Simulation summary

r²SCAN+U predicts that NbVCl6 (#148) has an E(lowest non-FM order) − E(FM) of -31.4 meV per magnetic atom.

optB86b-vdW gives Ac4P2H2TeS (#160) a mass density of 7.32 g/cm3.

DFT (r2SCAN) gives SbSF (#36) a magnetization M of 0.00 μB per atom.

DFT (r2SCAN) predicts that LaCo2Zn2 (I4/mmm) has a largest atom-resolved magnetic moment of 1.41 Bohr magnetons, a J_s of 0.00 T, a magnitude of the spin polarization at the Fermi level of 0.0 % and an E(lowest non-FM order) − E(FM) of -38 meV per magnetic atom.

DFT (r2SCAN) gives ThOsIn (Pnma) a K_0 of 122 GPa.

Experimentally, Ag2SrSiS4 (I-42m) has a density of 4.379 g/cm³ (tetragonal, X-ray density). hybrid DFT (HSE06) gives Ag2SrSiS4 (#121) a theoretical E_g (direct) of 2.45 eV, a mass density of 4.30 g/cm3 and an E_hull (compound itself excluded from the hull) of -25 meV per atom.

Experimentally, Cs2SnGeBr6 (alloy, Pm-3m) has a band gap of 1.9 eV (diffuse reflectance). hybrid DFT (HSE06) gives Cs2SnGeBr6 (#8) a theoretical energy gap of 0.90 eV.

r²SCAN+rVV10 gives Ni2SBr2 (#194) a heat of formation of -0.60 eV/atom.

DFT (r2SCAN) predicts that Fe4NiZnB4 (#25) has a volume per atom of 8.9 A^3/atom.

Measurements on Li5ReO6 (C2/m) find a volume of 8.70 Å³/atom (diffraction). DFT-PBE gives Li5ReO6 (#12) a volume per atom of 8.9 A^3/atom.

r²SCAN+rVV10 gives MnSbO4 (P-1) a heat of formation of -1.83 eV/atom.

DFT (r2SCAN) gives Sc2PtSi2 (#12) a largest atom-resolved magnetic moment of 0.20 Bohr magnetons, a J_s of 0.07 T, a magnitude of the spin polarization at the Fermi level of 37 % and an E(lowest non-FM order) − E(FM) of 5 meV per magnetic atom.